Computed values

## MgGa2Se4 (R-3m)
HSE06 results
theoretical band gap: 1.26 eV
experiment: band gap 2.2 eV (290 K, optical absorption)

## tetragonal Ag₂Zn₂ThSiO₁₂As₂ (I4₁/acd)
r2SCAN results
mean atomic volume: 12.2 Å3/atom

## tetragonal PdRhNaSb (P4/nmm)
PBEsol results
shear modulus of elasticity: 40 GPa
modulus of elasticity: 108 GPa

## trigonal TcCuO₄ (P3₁21)
r2SCAN+U results
crystallographic density D_x: 3.77 g/cc
energy relative to competing phases: 20 meV/atom

## hexagonal molybdenum digermanide (P6₂22), temperature: 300
r2SCAN results
τ_4ph⁻¹/τ_tot⁻¹ for heat-carrying modes (r2SCAN-BTE, T = 300 K): 6.6 %
mean free path above which phonons carry half of the heat at room temperature (Boltzmann transport, r²SCAN): 19.4 nm
r2SCAN isotope effect P = (κ_pure − κ_nat)/κ_nat on the lattice thermal conductivity at room temperature: 8.9 %

## triclinic nickel(II) dichromate(001) (P1̄)
r2SCAN+U results
γ_surf: 0.26 J/m^2

## triclinic Mn₃Te (P1̄)
r2SCAN results
mean atomic volume: 18.9 Å3/atom

## orthorhombic hafnium carbodiimide (Fddd)
PBEsol results
crystallographic density D_x: 5.94 g/cc
energy relative to competing phases: 79 meV/atom

## cubic beryllium tungstate (P4̄3m)
r2SCAN+U results
net magnetization: 0.00 μB/atom

## orthorhombic AuAg₂Na₃S₃ (Cmcm)
r2SCAN results
shear modulus of elasticity: 7 GPa
modulus of elasticity: 18 GPa

## orthorhombic TaInS₃ (Pnma)
r2SCAN+rVV10 results
net magnetization: 0.00 μB/atom

## CaGe3Si4 (P-3m1)
r2SCAN results
formation energy from the elements: -0.17 eV/atom

## perovskite-type rubidium niobate (Amm2)
r2SCAN results
bulk modulus K: 94 GPa

## cubic PdHgCs₂F₆ (Fm3̄m)
HSE06 results
theoretical min. direct gap: 2.79 eV

## cubic dimagnesium stannide
r2SCANh results
mean atomic volume: 25.6 Å3/atom
experiment: volume 25.73 Å³/atom (diffraction)

## orthorhombic IrBiSe₃ (Pnma)
r2SCAN+rVV10 results
crystallographic density D_x: 9.22 g/cc
energy relative to competing phases: 15 meV/atom
cohesive energy E_c: 4.05 eV/atom

## trigonal GaAsHI (P3m1)
r2SCAN with independent particles and HSE06's gap results
spread of the absorption onset energy E_onset between polarisations: 1.97 eV
independent-particle electronic dielectric constant: 6.34
theoretical maximum solar cell efficiency for a film 500 nm thick: 28.4 %
optical absorption coefficient α at 589 nm: 2.09 per μm

## pyrochlore tungstia(210)
r2SCAN results
γ_surf: 0.57 J/m^2

## cubic NiScAs (F4̄3m), temperature: 300, bands: hse06, carriers: holes, doping: 19
strained cells' levels (r2SCAN, without spin-orbit coupling) results
hole deformation potential: 2.2 eV

## orthorhombic Bi₂Ac (Cmce)
r2SCAN+rVV10 results
shear modulus of elasticity: 22 GPa
modulus of elasticity: 58 GPa

## hexagonal Al₆Ba₄O₁₃ (P6₃mc)
an optimally tuned hybrid (PBE-based) results
tuned short-range exact-exchange admixture: 20.0 %
⟨r²⟩ − ⟨r⟩² of the Wannier function used for tuning: 1.63 Å²

## K3ReN3 (P63/m)
r2SCAN results
mean atomic volume: 23.4 Å3/atom

## InSiAsSe (R3m)
r2SCAN+rVV10 results
crystallographic density D_x: 4.76 g/cc
energy relative to competing phases: 94 meV/atom
cohesive energy E_c: 3.61 eV/atom

## tetragonal GeSi₅ (I4̄m2)
a fit to the RPA's screening (on r2SCAN's bands) results
range-separation parameter of the model dielectric function: 1.22 Å⁻¹

## tetragonal Ni₄Co (I4/m)
PBEsol results
intrinsic (phonon-limited) resistivity along the easy transport direction at room temperature: 1.89 μΩ-cm
mean spin polarisation of the phonon-limited current: 92 %
magnitude of the mean phonon-limited current spin polarization: 92 %
maximum current spin polarization in any direction (electron–phonon scattering only): 92 %

## Zr6PtPb2 (P-62m)
r2SCAN results
shear modulus of elasticity: 51 GPa
modulus of elasticity: 132 GPa

## wurtzite beryllium telluride
HSEsol results
mean atomic volume: 21.9 Å3/atom

## triclinic Pd₈O₄BrCl₇ (P1)
r2SCAN results
mean atomic volume: 20.1 Å3/atom

## Cu3TiTe3I (R3m)
r2SCAN+rVV10 results
net magnetization: 0.00 μB/atom

## Cu2O (Pn-3m), temperature: 300, grain: 50
Boltzmann equation in PBEsol results
average phonon thermal conductivity at room temperature from Boltzmann transport with the PBEsol functional: 2.92 W/(m K)
smallest eigenvalue of κ_lat (PBEsol, phonon BTE, T = 300 K): 2.92 W/(m K)
ratio of κ_ph in the most conductive direction to that in the least conductive (300 K, Boltzmann equation, PBEsol): 1.00
mean relative phonon linewidth at room temperature (BTE, PBEsol): 5.93 %
relative contribution of phonon coherences to the lattice thermal conductivity at room temperature (BTE, PBEsol): 8.47 %
average lattice thermal conductivity for a grain size of 50 nm at room temperature (BTE, PBEsol): 2.61 W/(m K)
experiment: thermal conductivity 0.0558 W/(cm K), or 5.58 W/(m K) (299.6 K, 99.96% pure, large single crystal)

## tetragonal Be₂GeO₄ (I4̄2d), elements: metals
r2SCAN results
energy cost of the most favourable interchange of two atoms of different species: 2.20 eV

## TiMn2B4 (Immm)
r2SCAN results
largest atomic magnetic moment: 2.36 μB
magnetization: 0.90 T
unsigned degree of spin polarisation at E_F: 2 %
E(lowest non-FM order) − E(FM): 25 meV per magnetic atom